Calculated properties

LaFeO<sub>3</sub> (lanthanum iron oxide) [R-3c]
functional: GGA-PBEsol
mean density of states in a window of roughly ±0.4 eV centred on E<sub>F</sub>: 0.529 states/eV per atom
spin polarization ratio near the Fermi energy: -60.91 %
highest spin magnetic moment among all atomic sites: 2.592 μB
expt.: LaFeO3 (Pnma): ordered moment = 4.65 μB (for Fe, 43 K, neutron powder diffraction)

In<sub>4</sub>GaP<sub>5</sub> [Cm], neutral In monovacancy (V<sub>In</sub>) (site 4 of 4), periodic cell with 30 atoms
functional: GGA-PBE
average outward relaxation of the first-neighbor shell around the defect: -0.223 angstrom
largest displacement magnitude among host-lattice atoms: 0.254 angstrom